With HSE06 hybrid DFT, we obtain for a neutral O interstitial in Ba3SbO6 [R-3] (30-atom cell, from the pure elements) (remark: doubtful: it includes the strain energy of another functional's geometry) an energy of formation of -1.42 eV.

With PET-OMat-S (machine-learned potential), we obtain for the (11-20) surface of N2Y3 [R-3m, #166] (5.2 Å film) a surface energy σ of 1.17 J/m^2.

Calculations on the (11-20) surface of ordered Sn0.25Ge0.75 [R3m, #160] (8.3 Å film, hydrogen-capped) with r2SCAN meta-GGA yield a surface energy referenced to the bulk and molecular H2 of 0.329 J/m^2.

With MEAM (force field), we obtain for Ag3Cu2 [I4/mmm, #139] a C44 of 65.90 GPa, a Hill-averaged Poisson ratio of 0.340, a longitudinal wave speed cL in a polycrystal of 4.243 km/s, a polycrystalline transverse sound velocity of 2.089 km/s and a Debye characteristic temperature from elastic data of 284.6 K.

With HSE06 hybrid DFT, we obtain for Zn substituting for As in Cu3AsS4 [Pmn21] (1 in 4) a calculated widest band gap in the vicinity of the Fermi level of 0.829 eV and a calculated energy gap between occupied and unoccupied states of 0.000 eV. As measured, undoped Cu3AsS4 (Pmn21) has a band gap of 1.28 eV (powder, diffuse reflectance absorption edge).

Calculations on Cs substituting for Ba in cubic BaF2 [Fm-3m] (1 in 8) with WC (remark: doubtful: it includes the strain energy of another functional's geometry) yield a substitution energy of 6.73 eV.

With r2SCAN meta-GGA, we obtain for Sb substituting for Nb in delta′-NbN [P63/mmc] (1 in 18) a mean density of states in a window of roughly ±0.4 eV centred on EF of 0.222 states/eV per atom.

With DFT (PBEsol), we obtain for a neutral H interstitial in Ge3Si5 [P-4m2] (32-atom cell) (remark: doubtful) a total spin moment per cell of 0.255 μ_B and a largest local magnetic moment (spin contribution) of 0.037 μ_B.

Calculations on a neutral missing zinc atom (next to 6 Hf, 1 In and 4 Zn) in Hf2InZn3 [Fmmm, #69] (36-atom cell) with r2SCAN meta-GGA yield a mean density of states in a window of roughly ±0.4 eV centred on EF of 0.470 states/eV per atom.

With HSE06 hybrid DFT, we obtain for the (010) surface of Co3Ni2Ru2 [Cm, #8] (8.9 Å film) a calculated Eg of 0.00 eV.

Calculations on the (010) surface of Cs4O4Rh [C2/m, #12] (9.9 Å film) with r2SCAN meta-GGA yield an ionization potential of 3.50 eV.

Calculations on the (110) surface of Ir5InGa4 [P4/mmm] (8.5 Å film) with r2SCAN+D3(BJ) yield a calculated Eg of 0.00 eV.

With r2SCAN meta-GGA, we obtain for a neutral indium antisite on the magnesium site (13-fold site) in In2Mg6Zn [P-62m, #189] (27-atom cell) a mean density of states in a window of roughly ±0.4 eV centred on EF of 0.369 states/eV per atom.

With r2SCAN+D3(BJ), we obtain for a freestanding sheet of Cl6HfLi2 [R-3, #148] (3 layers) a calculated Eg of 4.66 eV.

With r2SCAN meta-GGA, we obtain for phosphorus incorporated on the carbon sublattice (next to 3 Hf and 3 Zr) in C2Hf2N3Zr3 [R3m, #160] (1 in 8) a lattice parameter a of 3.286 Å, a cell parameter along the c axis of 40.23 Å, a mean dopant-site bond length (CN = 6) of 2.450 Å and a ΔV/V (per-atom volumes) of 2.045 %.

With TASK, we obtain for the (010) surface of FeO6Sr2Ta [P21/c, #14] (11.2 Å film) (remark: not the ground state) a net magnetization of 0.50 μB per atom.

Calculations on magnesium incorporated on the aluminum sublattice in AlIn2Sb3 [Cmc21, #36] (1 in 4) with DFT (PBEsol) yield a lattice parameter a of 5.933 Å, a b of 6.098 Å, a cell parameter along the c axis of 17.12 Å, a mean dopant-site bond length (CN = 8) of 3.099 Å and a ΔV/V (per-atom volumes) of 0.406 %.

Calculations on Ga5Mg [R32, #155] with DFT (PBEsol) yield a mean density of states in a window of roughly ±0.4 eV centred on EF of 0.379 states/eV per atom.

Calculations on Ag2CuIn4 [C2/m, #12] with BEEF-vdW yield a mean density of states in a window of roughly ±0.2 eV centred on EF of 0.383 states/eV per atom.

Calculations on a neutral potassium antisite on the silver site in AgK2S4V [C2/c, #15] (32-atom cell) with DFT-LDA yield a calculated widest band gap in the vicinity of the Fermi level of 1.128 eV and a calculated energy gap between occupied and unoccupied states of 1.128 eV.

Calculations on N3WY [C2/m, #12] with DFT (PBEsol) (remark: without LO-TO splitting) yield a top zone-centre optical mode of 922 cm⁻¹.

With HSE06 hybrid DFT, we obtain for Cs2RbS2Se2Ta [Fmm2, #42] (remark: doubtful: it includes the strain energy of another functional's geometry) an E_mix (ref. Rb3TaS2Se2 and Cs3TaS2Se2, both Fmm2) of 8.224 meV/atom.

With r2SCAN meta-GGA, we obtain for Tl2HgSiTe4 [I-42m] a calculated widest band gap in the vicinity of the Fermi level of 0.866 eV and a calculated energy gap between occupied and unoccupied states of 0.866 eV.

With rVV10, we obtain for arsenic incorporated on the tellurium sublattice (site 5 of 5) in ordered Bi2S0.5Te2.5 [P1, #1] (1 in 15) a substitution energy of 0.95 eV.